According to r2SCAN+rVV10, IrTh3Te2 (C2/m, no. 12) has an average volume per atom of 30.6 A^3/atom. At the r2SCAN+rVV10 level, FeSi8As7S8 (P1, no. 1) shows an average volume per atom of 22.2 A^3/atom. According to r2SCAN, Mn4TbSi2 (P42/mnm, no. 136) has an average volume per atom of 16.1 A^3/atom. According to r2SCAN+rVV10, LaI2F (P63/mmc) has an average volume per atom of 31.1 A^3/atom. Measurements on Os2KO6 (Fd-3m) find a volume of 14.25 Å³/atom (diffraction). According to r2SCAN+rVV10, Os2KO6 (P-1, no. 2) has an average volume per atom of 12.1 A^3/atom. At the r2SCANh level, InLa3O6 (Cmc21, no. 36) shows an average volume per atom of 16.4 A^3/atom. According to revTPSS, Zn4Nd3Si4 (Immm, no. 71) has an average volume per atom of 18.9 A^3/atom. According to r2SCAN, Ca26MgO54 (I4/mmm, no. 139) has an average volume per atom of 11.9 A^3/atom.